hexagonal YAlO3 (space group P63/mmc), -2.4% [1-100] uniaxial strain by r²SCAN → V/N 11.6 Å³ per atom; vs lab value: unstrained YAlO3 (P63/mmc): volume 12.34 Å³/atom (diffraction)
Sb4S3Se3 (space group P2/m) by r²SCAN+rVV10 → average electron effective mass 0.19 m_0